## chalcopyrite copper aluminum sulfide [No. 122]
HSE06+D3 results
volume: 17.9 Å³ per atom
observed: volume = 18.38 Å³/atom (diffraction)

## MgGa2GeN4 [No. 121]
r2SCAN+U, scaled to measurement results
Eem(Mn²⁺) from r²SCAN+U: 2.12 eV